Simulation summary

Q: What does DFT-HSE06 give for monoclinic Ca2 Cr1 O6 Ta1 (P21/c)?
A: The volume is 11.4 Å³/atom.

Task: estimate the DFT-r2SCAN result for the (131) surface of monoclinic C1 N5 Ti6 (C2/m).
Answer: surface energy 1.57 J/m2

Task: estimate the DFT-r2SCAN result for a neutral N vacancy (V_N) in tetragonal Hf1 N2 U1 (I41/amd).
Answer: change of the net moment by a vacancy 1.32 μB

Q: What does the study of doping limits (r2SCAN, against HSE06's band edges) give for Cu10Hg3Zn2Ge5S20 (C2)?
A: The n-type doping limit below the conduction-band bottom is 0.52 eV and the p-type doping limit above the valence-band top is 0.27 eV.

Q: What does DD-RSH-CAM with spin-orbit coupling give for tetragonal Al2 Ba6 O10 (I4/m)?
A: The calculated excess of the least direct gap over the band gap by DD-RSH-CAM is 0.22 eV.

Q: What does r2SCAN+rVV10 give for the (111) surface of monoclinic Ag2 Ge1 Hg1 Se3 Te1 (Cm)?
A: The surface energy is 0.39 J/m2.

Task: estimate the a learned potential, on slabs that it relaxed and DFT didn't result for orthorhombic Ge1 Nb1 Ni1 (Pnma).
Answer: mean surface energy of the equilibrium shape, from slabs that a learned potential relaxed and DFT didn't 2.45 J/m², share of the equilibrium shape on its main form of face, from slabs that a learned potential relaxed and DFT didn't 30 %, flatness of the equilibrium shape, from slabs that a learned potential relaxed and DFT didn't 1, elongation of the equilibrium shape, from slabs that a learned potential relaxed and DFT didn't 1.03 and sphericity of the equilibrium shape, from slabs that a learned potential relaxed and DFT didn't 0.96

Task: estimate the DFT-r2SCAN result for the (041) surface of orthorhombic Cu2 Pb1 Y2 (Cmmm) (remark: on (041), O next to Y, H to Cu and Y).
Answer: barrier to splitting adsorbed H2O in r2SCAN 0.44 eV, energy of H2O's fragments side by side in r2SCAN -1.84 eV and transition-state energy for splitting H2O in r2SCAN -0.542 eV

Q: What does r2SCAN+rVV10 give for tetragonal Cu2 Ge1 Te4 Zn1 (I-42m)?
A: The volume is 26.8 Å³/atom.

Task: estimate the DFT-r2SCAN result for rhombohedral Ba3 Mo2 O9 (R-3c).
Answer: bulk modulus 77 GPa

In the lab, KAgP2O6 (P21/c) shows a volume of 14.85 Å³/atom (diffraction).
Task: estimate the DFT-HSE06 result for KAgP2O6 (P21/c).
Answer: volume 15.4 Å³/atom

Task: estimate the DFT-r2SCAN result for the (112) surface of tetragonal Be8 Ca1 Cd7 P32 Sn16 (P-4) (remark: may be polar).
Answer: surface energy 0.83 J/m2